{"compound": "Tm5Lu3O12", "space_group": "R-3", "method": "HSE06", "remark": "4f levels left out", "computed energy band gap [eV]": 5.5}
{"compound": "C1 N3 Ti4", "space_group": "Pm-3m, #221", "method": "r2SCAN", "computed energy band gap [eV]": 0.0}
{"compound": "LiCuTe", "space_group": "I-4c2", "method": "HSE06", "computed energy band gap [eV]": 2.0}
{"compound": "Ag6 Cd1 Mg1", "space_group": "Fm-3m, #225", "method": "r2SCAN", "computed energy band gap [eV]": 0.0}
{"compound": "Ir1 Rh1 S3", "space_group": "R-3, #148", "method": "HSE06", "computed energy band gap [eV]": 1.6}
{"compound": "AuGaTe2", "space_group": "I-42d", "method": "HSE06", "computed energy band gap [eV]": 0.3}
{"compound": "Se2 Te1", "space_group": "C2, #5", "method": "r2SCAN", "computed energy band gap [eV]": 1.0}
{"compound": "rhombohedral barium titanium oxide", "space_group": "R3m, #160", "method": "G0W0 with spin-orbit coupling", "computed energy band gap [eV]": 4.1, "lab value": "BaTiO3 (P4mm): band gap 3.2 eV"}
{"compound": "Mn1 S2 Zn1", "space_group": "P-4m2, #115", "method": "HSE06", "computed energy band gap [eV]": 3.5}
{"compound": "B3 Ba2 C3 Mg1 N3 O9", "space_group": "R3, #146", "method": "HSE06", "computed energy band gap [eV]": 6.2}
{"compound": "Au1 Cu1 Si1 Te4 Zn1", "space_group": "I-4, #82", "method": "HSE06", "computed energy band gap [eV]": 0.7}
{"compound": "Al2 Ca1 S6 Si1", "space_group": "Cmce, #64", "method": "r2SCAN", "computed energy band gap [eV]": 3.6}